crystal  space group  system  theory  result  lab value
Cs2CoF5  P4/mmm  -  r2SCAN+U  formation energy from the elements -2.68 eV/atom  -
Ac2CoScO6  R-3  spin polarization neglected  r2SCAN+U  formation energy from the elements -3.24 eV/atom  -
ScIr3B4  P63/m  -  DFT (r2SCAN)  atomic volume 10.8 Å³/atom  volume 10.69 Å³/atom (diffraction)
TcMn2P2  P42/nmc  -  DFT (r2SCAN)  ρ_calc 6.72 g cm⁻³; energy relative to competing phases 89 meV per atom; cohesive energy 4.39 eV/atom; total DOS at the Fermi energy 0.47 per eV per atom  -
RbMn2S2  I4/mmm  -  DFT-PBE  ρ_calc 4.10 g cm⁻³; energy relative to competing phases 87 meV per atom; cohesive energy 3.70 eV/atom  -
BaBe3O4  P-62c  -  DFT (r2SCAN)  rigidity modulus 82 GPa; elastic modulus (E) 207 GPa  -
LiNiIn2  Fm-3m  -  DFT (r2SCAN)  ρ_calc 7.64 g cm⁻³; energy relative to competing phases 22 meV per atom; cohesive energy 3.03 eV/atom; total DOS at the Fermi energy 0.25 per eV per atom  -
CsGa3  I-4m2  -  hybrid DFT (HSE06)  calculated E_gap 0.47 eV  -
Bi3Al2Te3I2Br7  Cm  no spin  r2SCAN+D4  formation energy from the elements -0.81 eV/atom  -
KSbP2S6  P21  -  DFT-PBE  ρ_calc 2.56 g cm⁻³; energy relative to competing phases -17 meV per atom; cohesive energy 3.38 eV/atom  -
BPH2F6  P1  -  r2SCAN+D4  calculated E_gap 7.95 eV  -
K2NiRhO6  C2/c  -  r2SCAN+U  formation energy from the elements -1.12 eV/atom  -
Ir3Te6I2  R-3  -  DFT (r2SCAN)  bulk modulus B_0 67 GPa  -
Ba4Zr3TiO12  Amm2  -  hybrid DFT (HSE06)  magnetic moment per atom 0.00 Bohr magnetons per atom  -
MnVO3  R-3  -  r2SCAN+rVV10  calculated E_gap 0.62 eV  -
NaLi2BeAlS4  P21  -  r2SCANh  min. optical phonon freq. (Γ point) 100 cm^-1; maximum phonon frequency ω_max at the Gamma point (no NAC) 560 cm^-1  -
AgTe2Br  P21/c  -  r2SCAN+rVV10  magnetic moment per atom 0.00 Bohr magnetons per atom  -
TiBe2Ga  Fm-3m  -  DFT (r2SCAN)  magnetic moment per atom 0.00 Bohr magnetons per atom  -
Zn(OH)2 (zinc hydroxide)  Pmn21  -  hybrid DFT (HSE06)  calculated E_gap 4.17 eV  -
Na4Fe3F12  P1  -  r2SCAN+U  calculated lowest direct bandgap 3.10 eV  -
MoTe3  Cmcm  -  rev-vdW-DF2  atomic volume 25.3 Å³/atom  -
CoAl2CrO6  Cm  -  DFT-PBE  atomic volume 9.9 Å³/atom  -
BeB2N2  R-3m  -  DFT (r2SCAN)  ρ_calc 3.19 g cm⁻³; cohesive energy 5.77 eV/atom  -
NbMnP  P-62m  -  DFT (r2SCAN)  maximum local moment m_max 2.73 Bohr magnetons; magnetization 0.23 T; magnitude of the spin polarization at the Fermi level 18 %; energy change from FM to the most stable non-FM ordering -216.8 meV per magnetic atom  NbMnP (orthorhombic Pnma): ordered moment 1.2 μB (for Mn, earlier magnetic structure determination)